Computed values

| Formula | Symmetry | Case | Theory | Remark | Result | experiment |
|---|---|---|---|---|---|---|
| CoPd5 | Cmmm | - | EAM (force field) | - | lowest optical phonon frequency at Γ (imaginary shown as negative) 118.6 cm⁻¹ | - |
| Lu4ZrSn3O14 | R-3m | - | PBEsol | - | atomic volume 12.5 Å^3/atom | - |
| UNi2Al3 | P6/mmm | - | MACE-MPA-0 (machine-learned potential) | not the ground state | ΔHf -0.42 eV per atom | - |
| C14H8Se2 | P21/c | +1% biaxial strain in the (100) plane | HSE06+D3(BJ) | - | me* 2.02 m_e | - |
| Ca3CdO4 | Pmmm | - | r2SCANh | - | calculated lowest direct bandgap 4.031 eV; 50th-percentile optical transition energy 9.812 eV | - |
| MgLi2SnSe4 | I-4 | - | PBEsol | - | calculated electronic band gap 1.78 eV | MgLi2SnSe4 (orthorhombic): band gap = 2.62 eV |
| CaEuFe4Si4 | Cmmm | -3% biaxial strain in the (010) plane | r2SCAN | - | D(E) averaged from about 0.2 eV below to about 0.2 eV above EF 0.554 states/eV per atom; spin polarization around the Fermi energy 62.95 %; largest atomic spin magnetic moment 6.674 Bohr magnetons | - |
| Zr3TaSn2 | P-3m1 | - | PET-OMat-S (machine-learned potential) | - | ΔHf -0.34 eV per atom | - |
| CuMnZrS4 | Imma | - | PET-OMat-S (machine-learned potential) | - | atomic volume 19.1 Å^3/atom | - |
| ordered In0.4Al0.6N | C2/m | - | PBEsol | - | me* 0.34 m_e | - |
| PdHgIn4 | Imma | - | PBEsol | - | atomic volume 23.8 Å^3/atom | - |
| layered perovskite Sr2TiO4 | - | +4.5% uniaxial strain along [110] | WC | - | calculated electronic band gap 1.87 eV | unstrained Sr2TiO4 (I4/mmm): band gap = 3.5 eV (powder, UV-Vis against BaSO4) |
| Cr3PtAu4 | P2/m | +2.4% uniaxial strain along [100], other dimensions held | HSE06 | - | D(E) averaged from about 0.4 eV below to about 0.4 eV above EF 0.318 states/eV per atom; largest atomic spin magnetic moment 3.966 Bohr magnetons | - |
| Cu3AgZn2Si2Te8 | C2 | -0.5% biaxial strain in the (010) plane | ωB97X | - | optical absorption threshold at 10 per micron 5.501 eV; reflectivity R(λ = 589 nm) 16.47 %; refractive index at 589 nm 2.366; imaginary refractive index (589 nm) 0.000; refractive index at 193 nm 3.087; imaginary refractive index (193 nm) 0.830 | - |
| SrYCuS2Se | Cmcm | - | PET-OMat-S (machine-learned potential) | - | atomic volume 23.3 Å^3/atom | - |
| FeCo7 | Fm-3m | - | r2SCAN | - | ΔHf -0.04 eV per atom | - |
| NbRu4Al3 | I4/mmm | - | PET-MAD-S 1.6 (machine-learned potential) | - | bulk modulus 201 GPa | - |
| Ta3Co5 | Cmmm | -3.6% uniaxial strain along [010] | EAM (force field) | doubtful: it relaxed to a cell whose proportions differ from the given one's by over 8% | atomic volume 13.0 Å^3/atom | - |
| ordered LiIn0.5Ga0.5S0.5Se1.5 | P1 | - | HSE06 | - | atomic volume 23.9 Å^3/atom | - |
| TiPt2Al | P4/mmm | - | EAM (force field) | doubtful: it relaxed to a cell whose proportions differ from the given one's by over 8% | VRH shear modulus G 46.55 GPa; Young's modulus (Voigt–Reuss–Hill average) 128.6 GPa; single-crystal elastic constant C11 256.8 GPa; single-crystal elastic constant C12 128.8 GPa; single-crystal elastic constant C13 159.6 GPa; single-crystal elastic constant C33 214.6 GPa | - |
| BaAg2SnSe4 | I-42m | - | LDA | doubtful: it includes the strain energy of another functional's geometry | ΔHf -0.66 eV per atom | - |
| CaCrBr6 | R-3 | - | r2SCAN | - | D(E) averaged from about 0.2 eV below to about 0.2 eV above EF 0.623 states/eV per atom; spin polarization around the Fermi energy 84.63 %; VRH shear modulus G 11.31 GPa; Young's modulus (Voigt–Reuss–Hill average) 29.47 GPa; single-crystal elastic constant C11 40.55 GPa; single-crystal elastic constant C12 15.05 GPa | - |
| Ti5WV4 | P4/mmm | at 4 GPa | MACE-MPA-0 (machine-learned potential) | - | VRH shear modulus G 20.56 GPa; Young's modulus (Voigt–Reuss–Hill average) 58.69 GPa; single-crystal elastic constant C11 162.3 GPa; single-crystal elastic constant C12 112.0 GPa; single-crystal elastic constant C13 123.2 GPa; single-crystal elastic constant C33 169.2 GPa | - |
| Y2AgZn4Ga3 | P-4m2 | - | HSE06 | without LO-TO splitting | highest phonon wavenumber at q = 0 (without LO–TO splitting) 253 cm⁻¹ | - |